Crystal & Symmetry & Case & Method & Result & experiment \\
\hline
intermetallic MoRh & P4/mmm, tetragonal & - & r2SCAN & crystal density 11.40 g/cm³; average nearest-neighbor distance 2.728 angstrom; lattice constant a 2.728 angstrom; unit-cell parameter c 3.893 angstrom; mean distance between the rhodium site and the 12 closest atoms 2.736 angstrom & - \\
Co2PdPtNi8 & C2/m & - & r2SCAN & crystal density 10.73 g/cm³; average nearest-neighbor distance 2.485 angstrom; lattice constant a 7.174 angstrom; unit-cell edge length b 7.176 angstrom; unit-cell parameter c 5.637 angstrom; angle between the a and c axes of the conventional cell 108.5 degrees & - \\
intermetallic VRu & P4/mmm, tetragonal & - & r2SCAN & crystal density 9.477 g/cm³; average nearest-neighbor distance 2.586 angstrom; lattice constant a 2.981 angstrom; unit-cell parameter c 2.997 angstrom; mean distance between the ruthenium site and the 12 closest atoms 2.718 angstrom & a = 2.96, c = 3.09 Å (tetragonal, about 50 at.% Ru, quenched from 1200 C) \\
intermetallic Mg$_{2}$ScAu & F-43m, cubic & - & r2SCAN & crystal density 6.299 g/cm³; average nearest-neighbor distance 2.919 angstrom; lattice constant a 6.741 angstrom; mean distance between the gold site and the 8 closest atoms 2.919 angstrom & - \\
cubic SnNb$_{3}$ & - & - & PBEsol & crystal density 9.093 g/cm³; average nearest-neighbor distance 2.705 angstrom; lattice constant a 5.256 angstrom; average nearest-neighbor distance around Sn (CN = 12) 2.938 angstrom & density = 8.92 g/cm³, a = 5.29 Å (beta-W type, 75.1 at.% Nb) \\
Zr3Ti3Zn2Si & P-62m & - & r2SCAN & crystal density 5.860 g/cm³; average nearest-neighbor distance 2.712 angstrom; lattice constant a 7.334 angstrom; unit-cell parameter c 3.504 angstrom; mean distance between the zinc site and the 9 closest atoms 2.825 angstrom & - \\
ZnPb$_{2}$O$_{2}$Cl$_{2}$ & C2/m, monoclinic & - & r²SCAN+rVV10 & crystal density 7.003 g/cm³; average nearest-neighbor distance 2.242 angstrom; lattice constant a 11.46 angstrom; unit-cell edge length b 3.786 angstrom; unit-cell parameter c 7.493 angstrom; angle between the a and c axes of the conventional cell 121.8 degrees & - \\
intermetallic Zr$_{8}$CoNi$_{3}$ & P422, tetragonal & - & r2SCAN & crystal density 7.308 g/cm³; average nearest-neighbor distance 2.700 angstrom; lattice constant a 6.427 angstrom; unit-cell parameter c 5.307 angstrom; average nearest-neighbor distance around Co (CN = 10) 2.709 angstrom; average nearest-neighbor distance around Ni (CN = 10) 2.728 angstrom & - \\
Ti$_{2}$Nb$_{2}$N$_{3}$ (titanium niobium nitride) & C2/m, monoclinic & - & r2SCAN & crystal density 6.811 g/cm³; average nearest-neighbor distance 2.107 angstrom; lattice constant a 10.08 angstrom; unit-cell edge length b 3.012 angstrom; unit-cell parameter c 5.267 angstrom; angle between the a and c axes of the conventional cell 99.30 degrees & - \\
NbFeSb (niobium iron antimonide) & F-43m, cubic & (001) plane strained biaxially by -1% & r2SCAN & crystal density 8.771 g/cm³; average nearest-neighbor distance 2.553 angstrom; shortest center-to-vertex distance in the Nb coordination polyhedron 2.553 angstrom; maximum distance from Nb to its first-shell neighbors 2.553 angstrom; relative change in the (001) interplanar spacing 0.594 % & - \\
NdOF & P4/nmm, tetragonal & - & PBEsol & crystal density 7.794 g/cm³; average nearest-neighbor distance 2.325 angstrom; lattice constant a 3.507 angstrom; unit-cell parameter c 6.209 angstrom; mean distance between the neodymium site and the 9 closest atoms 2.463 angstrom & NdOF (phase not stated): density = 6.69 g/cm³ \\
MoGaO$_{4}$ (molybdenum gallium oxide) & Cmmm, orthorhombic & - & r2SCAN & crystal density 6.099 g/cm³; average nearest-neighbor distance 1.932 angstrom; lattice constant a 6.437 angstrom; unit-cell edge length b 6.710 angstrom; unit-cell parameter c 2.896 angstrom; mean distance between the gallium site and the 6 closest atoms 1.963 angstrom & - \\
Zn$_{3}$PbSe$_{3}$Te & R3m, rhombohedral & - & r2SCAN & crystal density 5.747 g/cm³; average nearest-neighbor distance 2.553 angstrom; lattice constant a 4.158 angstrom; unit-cell parameter c 44.46 angstrom; mean distance between the lead site and the 4 closest atoms 2.998 angstrom & - \\
RbTaF$_{3}$ (rubidium tantalum fluoride) & Pm-3m, cubic & (001) plane strained biaxially by -0.75% & r2SCAN & crystal density 6.757 g/cm³; average nearest-neighbor distance 2.322 angstrom; shortest center-to-vertex distance in the F coordination polyhedron 2.138 angstrom; maximum distance from F to its first-shell neighbors 2.173 angstrom; relative change in the (001) interplanar spacing 0.871 % & - \\
beta-HgS & F-43m & +1% biaxial strain in the (001) plane & r2SCAN & crystal density 7.388 g/cm³; average nearest-neighbor distance 2.571 angstrom; shortest center-to-vertex distance in the Hg coordination polyhedron 2.571 angstrom; maximum distance from Hg to its first-shell neighbors 2.571 angstrom; relative change in the (001) interplanar spacing -1.596 % & unstrained HgS (sphalerite, F-43m): density = 7.712 g/cm³ (298 K, X-ray density) \\
vacancy-ordered double perovskite PtCs$_{2}$Br$_{6}$ & - & - & r2SCAN & crystal density 4.960 g/cm³; average nearest-neighbor distance 2.791 angstrom; lattice constant a 10.80 angstrom; mean distance between the platinum site and the 6 closest atoms 2.496 angstrom & a = 10.67 Å (powder) \\
intermetallic Sc$_{3}$ZrSn$_{2}$ & P-4m2, tetragonal & - & r2SCAN & crystal density 5.403 g/cm³; average nearest-neighbor distance 3.007 angstrom; lattice constant a 4.260 angstrom; unit-cell parameter c 7.848 angstrom; mean distance between the tin site and the 9 closest atoms 3.049 angstrom & - \\
intermetallic LaInGaAl$_{2}$ & Cmcm, orthorhombic & - & PBEsol & crystal density 5.757 g/cm³; average nearest-neighbor distance 2.752 angstrom; lattice constant a 6.251 angstrom; unit-cell edge length b 11.29 angstrom; unit-cell parameter c 6.172 angstrom; average nearest-neighbor distance around Ga (CN = 5) 2.603 angstrom & - \\
AuSr$_{2}$O$_{2}$Cl & R-3m, rhombohedral & - & r2SCAN & crystal density 5.489 g/cm³; average nearest-neighbor distance 2.330 angstrom; lattice constant a 4.043 angstrom; unit-cell parameter c 28.19 angstrom; mean distance between the chlorine site and the 18 closest atoms 3.586 angstrom & - \\
Ir6Cu3Mg2Zn & Cmm2 & - & r2SCAN & crystal density 14.37 g/cm³; average nearest-neighbor distance 2.650 angstrom; lattice constant a 3.869 angstrom; unit-cell edge length b 11.59 angstrom; unit-cell parameter c 7.511 angstrom; average nearest-neighbor distance around Zn (CN = 12) 2.721 angstrom & - \\
Rh$_{3}$As$_{2}$ (rhodium arsenide) & P-3m1, trigonal & - & PBEsol & crystal density 9.955 g/cm³; average nearest-neighbor distance 2.446 angstrom; lattice constant a 4.019 angstrom; unit-cell parameter c 5.467 angstrom; mean distance between the Rh site and its first-shell neighbors 2.499 angstrom & - \\
Hf$_{2}$TiSe$_{6}$ (hafnium titanium selenide) & P-3m1, trigonal & - & r²SCAN+D3(BJ) & crystal density 6.719 g/cm³; average nearest-neighbor distance 2.630 angstrom; lattice constant a 3.690 angstrom; unit-cell parameter c 18.41 angstrom; mean distance between the selenium site and the 3 closest atoms 2.630 angstrom & - \\
intermetallic Hf$_{4}$NiCu & P4/mmm, tetragonal & - & r2SCAN & crystal density 12.77 g/cm³; average nearest-neighbor distance 2.796 angstrom; lattice constant a 3.167 angstrom; unit-cell parameter c 10.84 angstrom; mean distance between the nickel site and the 8 closest atoms 2.759 angstrom & - \\
YSF & P-6m2 & - & r2SCAN & crystal density 4.598 g/cm³; average nearest-neighbor distance 2.488 angstrom; lattice constant a 3.903 angstrom; unit-cell parameter c 3.832 angstrom; mean distance between the sulfur site and the 12 closest atoms 2.958 angstrom & YSF (hexagonal β, P63/mmc): density = 3.93 g/cm³ (293 K, directly measured, not X-ray, direct density measurement) \\
ZnInGaZrN4 & Pm & - & r2SCAN & crystal density 6.070 g/cm³; average nearest-neighbor distance 2.004 angstrom; lattice constant a 4.755 angstrom; unit-cell edge length b 3.404 angstrom; unit-cell parameter c 6.713 angstrom; angle between the a and c axes of the conventional cell 90.04 degrees & - \\
TlAgGeH$_{6}$ & P312, trigonal & - & r2SCAN & crystal density 5.661 g/cm³; average nearest-neighbor distance 1.839 angstrom; lattice constant a 5.078 angstrom; unit-cell parameter c 5.135 angstrom; mean distance between the H site and its first-shell neighbors 1.718 angstrom & - \\
Ti$_{3}$Si$_{5}$ (titanium silicide) & P-62m, hexagonal & - & r2SCAN & crystal density 4.142 g/cm³; average nearest-neighbor distance 2.455 angstrom; lattice constant a 6.180 angstrom; unit-cell parameter c 3.442 angstrom; mean distance between the titanium site and the 10 closest atoms 2.687 angstrom & - \\
intermetallic ScAg$_{2}$Zn$_{3}$ & P6/mmm, hexagonal & - & PBEsol & crystal density 7.613 g/cm³; average nearest-neighbor distance 2.653 angstrom; lattice constant a 5.107 angstrom; unit-cell parameter c 4.411 angstrom; mean distance between the silver site and the 12 closest atoms 2.801 angstrom & - \\
CaSn$_{2}$Pb$_{2}$S$_{5}$ (calcium tin lead sulfide) & Imm2, orthorhombic & - & HSE06 & crystal density 5.596 g/cm³; average nearest-neighbor distance 2.864 angstrom; lattice constant a 4.136 angstrom; unit-cell edge length b 5.864 angstrom; unit-cell parameter c 20.85 angstrom; average nearest-neighbor distance around Pb (CN = 6) 2.965 angstrom & - \\
In5Al2As7 & R3m & - & r2SCAN & crystal density 5.100 g/cm³; average nearest-neighbor distance 2.558 angstrom; lattice constant a 4.230 angstrom; unit-cell parameter c 72.65 angstrom; mean distance between the arsenic site and the 4 closest atoms 2.593 angstrom & - \\
intermetallic TiPt$_{4}$Al & Cmmm, orthorhombic & - & r2SCAN & crystal density 15.72 g/cm³; average nearest-neighbor distance 2.623 angstrom; lattice constant a 4.057 angstrom; unit-cell edge length b 11.19 angstrom; unit-cell parameter c 3.982 angstrom; mean distance between the platinum site and the 14 closest atoms 2.934 angstrom & - \\
HfZrTa2Si2 & I4mm & - & r2SCAN & crystal density 10.61 g/cm³; average nearest-neighbor distance 2.739 angstrom; lattice constant a 3.834 angstrom; unit-cell parameter c 14.64 angstrom; mean distance between the tantalum site and the 8 closest atoms 2.722 angstrom & - \\